Calculations on Bi4Te5S [R-3m] with rev-vdW-DF2 yield a theoretical density of 7.50 g/cc and a decomposition energy ΔE_d (compound minus competing phases) of 3 meV atom⁻¹.
With derived from AMSET without the carriers' screening of phonons (r2SCAN's bands fitted to HSE06's, with spin-orbit coupling), and from the phonons' Boltzmann equation (r2SCAN+rVV10), we obtain for PbSnTe2 [R-3m] an n-type zT_max at 600 K with κ_lat extrapolated from 300 K of 0.556.
Calculations on LiPdH [P4/mmm] with DFT (r2SCAN) yield a magnetic moment of 0.00 Bohr magnetons per atom.
With hybrid DFT (HSE06), we obtain for inverse spinel Zn2SnO4 [Imma] a HSE06 lattice thermal conductivity in the a direction at 300 K from the phonon BTE of 11.02 W m⁻¹ K⁻¹, a bb component of the lattice thermal conductivity tensor at 300 K (BTE with HSE06 force constants) of 14.26 W m⁻¹ K⁻¹, a phonon thermal conductivity along c at 300 K from Boltzmann transport calculations with the HSE06 hybrid functional of 10.83 W m⁻¹ K⁻¹, a cutoff MFP giving half of the total lattice thermal conductivity at 300 K by the BTE with the HSE06 hybrid functional of 131.0 nm, an average isotopically pure lattice thermal conductivity at 300 K (BTE, HSE06) of 12.24 W m⁻¹ K⁻¹ and a τ_4ph⁻¹/τ_tot⁻¹ for heat-carrying phonons at T = 300 K (HSE06, Boltzmann equation) of 7.0 %.
With DFT (r2SCAN), we obtain for the (105) surface of SrTa2Sb2O9 [I4/mmm] (a different cut) (remark: perhaps lowered by a distortion) a specific surface energy of 1.03 J/m^2.
With G0W0 from r2SCAN (with r2SCAN's spin-orbit coupling added), we obtain for MgCdSeS [Pca21] a calculated E_g^dir (G0W0+SOC) of 3.22 eV and a calculated direct QP gap minus fundamental QP gap (G_0W_0, SOC included) of 0.01 eV.
Calculations on Ti3Zn [Pm-3m] with DFT (r2SCAN) yield a root-mean-square Fermi speed ⟨v_F²⟩^(1/2) of 2.02 10⁵ m/s, an intraband plasma frequency for a-axis polarisation of 2.49 eV, a plasma frequency along the b axis of 2.49 eV and an ω_p,c of 2.49 eV.
With r2SCAN+U, we obtain for Mn2V3O8 [P4332] (remark: the magnetic order is undecided) a magnetic moment of 1.00 Bohr magnetons per atom.
Calculations on Sr2Zn3Ge [Pmm2] (wavelength: 633, thickness: 10) with DFT (r2SCAN) yield a CIELAB a* of -6, a b* (yellowness/blueness) of 17, a chroma √(a*² + b*²) of 18, a solar absorptivity of a planar surface of 46 %, a daylight transmittance at a film thickness of 10 nm of 43 % and a width of the spectral range with hyperbolic behavior of 0.00 eV.
With DFT (r2SCAN), we obtain for V3Ni [Pm-3n] a transport spin polarisation P_t (negative for minority spin) of 0.00 %, a lowest intraband plasma frequency over all polarization directions of 2.52 eV, a highest Drude plasma frequency along any direction of 2.52 eV, a ρ_0λ of 17.0 10⁻¹⁶ Ω m², a resistivity times electron mean free path along the axis where the product is smallest of 17.0 10⁻¹⁶ Ω m² and a product of bulk resistivity and mean free path along the least favourable axis of 17.0 10⁻¹⁶ Ω m².
Calculations on the (211) surface of A15 Ta3Au [Pm-3n] with DFT (r2SCAN) yield a work function of 4.13 eV.
Calculations on Cu3AsS4 [I-42m] (temperature: 300, mass of: As, mass: 10.8) with Boltzmann equation in r2SCAN+rVV10, with As's mass set to 10.8 (remark: without scattering by electrons) yield a b-axis lattice thermal conductivity at 300 K (BTE, r2SCAN) with the atomic mass of one element changed of 5.92 W m⁻¹ K⁻¹ and a c-axis lattice thermal conductivity at 300 K from the Boltzmann transport equation in r2SCAN with the atomic mass of one element altered of 5.19 W m⁻¹ K⁻¹.
Calculations on Hg2GeSiP4 [I-4] with DFT (r2SCAN) yield a lattice contribution to the thermal conductivity at 300 K, maximized over direction (Boltzmann equation, r2SCAN functional) of 2.74 W m⁻¹ K⁻¹.
Calculations on the (001) surface of Sr3Fe2O5 [Immm] with DFT (r2SCAN) yield a VBM depth below vacuum of 2.18 eV.
With a device simulation on DFT inputs, we obtain for GeSiO4 [P3121] (wavelength: 193, thickness: 2000, diameter: 80, bias: 5, gap: HSE06, bands: semilocal, hole mobility: 0.7, shift: -0.81) (remark: with an input set by hand) a μ_h (photodiode) of 0.7 cm2/V·s.
With r2SCAN, for the best-conducting or the mean polarisation, we obtain for LaPd6Sn4 [P-6m2] (remark: above a zero of ε1 at 2.00 eV that is too damped to count) an energy ħω_pl of the lowest plasma resonance (highest-conductivity or mean polarisation) of 12.92 eV.
With r2SCAN+U, we obtain for monoclinic HfO2 [P21/c] a modulus of elasticity in shear of 103 GPa and an elastic modulus of 265 GPa. When it is measured, the shear modulus is 109.2 GPa (powder, sonic resonance at room temperature) and the Young's modulus is 240 GPa (monoclinic, 298 K).
Calculations on Ni5SnAs2 [Immm] with DFT (r2SCAN) yield an average volume per atom of 13.4 Å³/atom.
Calculations on the (105) surface of BaCdBi2 [I4/mmm] with r2SCAN+rVV10 yield a specific surface energy of 0.56 J/m^2.
With Meep, on r2SCAN with the gap of HSE06, we obtain for In2TeO6 [P321] a metalens zone efficiency at 532 nm of 24.6 %.
With DFT (r2SCAN), we obtain for Ca3Ni8Pt [R-3m] a modulus of elasticity in shear of 55 GPa and an elastic modulus of 144 GPa.
Calculations on the (001) surface of AgIn3As2Te2 [P-4m2] with r2SCAN+rVV10 yield a specific surface energy of 0.32 J/m^2.
Calculations on Li2BeSiS4 [Pc] with HISS yield a band gap calculated with HISS of 5.21 eV and a calculated HISS minimum direct gap minus fundamental gap of 0.10 eV.
With DFT (r2SCAN), we obtain for SrAu2S2 [I41/amd] an a-axis lattice thermal conductivity at 300 K (r2SCAN, phonon BTE) of 1.92 W m⁻¹ K⁻¹, a lattice thermal conductivity along the b axis at 300 K (BTE, r2SCAN) of 1.92 W m⁻¹ K⁻¹, a lattice thermal conductivity along the c axis at 300 K (BTE, r2SCAN) of 1.37 W m⁻¹ K⁻¹, a phonon mean free path at which the normalized cumulative κ_L reaches 0.5 (BTE with r2SCAN, T = 300 K) of 14.7 nm, a κ_L (avg., isotopically pure, 300 K, r2SCAN-BTE) of 1.74 W m⁻¹ K⁻¹ and a r2SCAN BTE 4ph share of heat-carrying phonon scattering at T = 300 K of 24.9 %.
Calculations on NbIrSi [Pnma] with DFT (r2SCAN) yield an E_form of -0.93 eV atom⁻¹.
With r2SCAN+rVV10, we obtain for Ac3SnSe2 [P-3m1] an ω_p,mid/ω_p,max (principal values) of 1, a solar absorptivity of a planar surface of 64 %, a daylight transmittance at a film thickness of 10 nm of 54 %, a Q_LSP (−ε′/ε″) at 633 nm of 0.00, a reflectance R at λ = 633 nm of 27 % and a difference in %R between polarizations (λ = 633 nm) of 2 points.
Calculations on TiPt5P [P4/mmm] with DFT (r2SCAN) yield a theoretical density of 16.46 g/cc, a decomposition energy ΔE_d (compound minus competing phases) of 4 meV atom⁻¹, a cohesive energy E_c of 5.92 eV atom⁻¹ and an electronic density of states at the Fermi level N(E_F) of 0.51 per eV per atom.
With DFT (r2SCAN), we obtain for the (110) surface of Ag6Zn7 [I4/mmm] a specific surface energy of 0.93 J/m^2.
With DFT (r2SCAN), we obtain for MoGaGe [P3212] a Δω = ω(compressed) − ω_0 of the highest Raman-active mode at 1% linear compression of 13.2 cm-1.
Calculations on Y3IrAl3Ge2 [P-62m] with DFT (r2SCAN) yield a modulus of elasticity in shear of 75 GPa and an elastic modulus of 180 GPa.
With r2SCANh, we obtain for Cu2MgSiSe2S2 [C2] an E_form of -0.78 eV atom⁻¹.
Calculations on the (310) surface of C8N2F4 [C2] with r2SCAN+rVV10 yield a specific surface energy of 0.13 J/m^2.